C5H4NO3PSn (P21/c): theory against experiment

Volume. In the lab it is 12.43 Å³/atom (110 K, diffraction). Calculations give 12.31 Å³/atom with r²SCAN+rVV10.